DFT results

Measurements on NbFeO4 (P2/c) find a volume of 10.82 Å³/atom (diffraction). Calculations on NbFeO4 in #65 with PET-OMat-S (machine-learned potential) (remark: not the ground state) yield an average volume per atom of 11.6 Å³/atom.

In experiments on HfSiO4 (I41/amd), the volume is 10.73 Å³/atom (diffraction). Calculations on HfSiO4 in P-421m with r²SCAN yield an average volume per atom of 10.0 Å³/atom.

Calculations on In2B2N3P in Cm with rev-vdW-DF2 yield an average volume per atom of 12.5 Å³/atom.

In the lab, SnCd2O4 (Pbam) shows a volume of 12.51 Å³/atom (diffraction). With r²SCAN, we obtain for SnCd2O4 in #227 an average volume per atom of 13.9 Å³/atom.

With optB88-vdW, we obtain for Ru4Ge3C in #146 (uniaxial [0001] strain of +1%) an average volume per atom of 14.2 Å³/atom.

With LDA, we obtain for ordered Si0.5Ge0.5 in #166 (uniaxial [0001] strain of +1.5%) an average volume per atom of 21.1 Å³/atom.

With MACE-MPA-0 (machine-learned potential), we obtain for RhIrO4 in Cmmm (+1.6% uniaxial strain along [001]) an average volume per atom of 11.1 Å³/atom.

With PET-MAD-S 1.6 (machine-learned potential), we obtain for TaSi7C8 in #160 (uniaxial [0001] strain of +0.8%) an average volume per atom of 10.9 Å³/atom.

With PET-OMAD-S (machine-learned potential), we obtain for Mo2WNb in #6 ((001) in-plane biaxial strain of +3%) an average volume per atom of 16.4 Å³/atom.

As measured, WS2 (R3m) has a volume of 17.74 Å³/atom (diffraction). With rev-vdW-DF2, we obtain for 1T-WS2 an average volume per atom of 17.9 Å³/atom.

Calculations on WNb2Hf3N6 in #65 with PET-MAD-S 1.6 (machine-learned potential) yield an average volume per atom of 11.1 Å³/atom.

Calculations on InSb2AlN4 in P-4m2 with r²SCAN yield an average volume per atom of 15.5 Å³/atom.